Computed values

[DFT (r2SCAN)] Cu3Pd in #166: density = 9.88 g/cm^3, decomposition energy ΔEd (compound minus competing phases) = 77 meV atom⁻¹, crystal binding energy relative to isolated atoms = 3.97 eV/atom, DOS at the Fermi level = 0.37 per eV per atom
[DFT (r2SCAN)] Zr2TiRh3 in Immm: magnetization M = 0.00 μ_B/atom
[DFT (r2SCAN)] CuCrHfSe4 in Imma: bulk modulus B0 = 77 GPa
[DFT (r2SCAN)] orthorhombic La2CoO4 in Cmce, interstitial He: binding energy of a single interstitial He atom = -1.01 eV, change in cell volume induced by one extra helium atom = 4.5 Å^3, change in the cell's net magnetic moment due to a single helium interstitial = 0.00 μ_B
[DFT (r2SCAN)] Ni2CuSb in Fm-3m: bulk modulus B0 = 169 GPa
[r2SCAN+U] V2NiO6 in #15: atomic volume = 13.1 Å3/atom; vs experiment: V2NiO6 (P-1): volume 10.88 Å³/atom (diffraction)
[vdW-DF-cx] Sb4P3O16S in #8: atomic volume = 14.4 Å3/atom
[the study of a molecule's splitting in DFT (RPBE, on a path from the gas that only a learned potential relaxed)] TiNb4S8 in P63/mmc, (0001) surface (remark: on (0001)): Ea(CO2(g) dissociative adsorption, RPBE) = 0.00 eV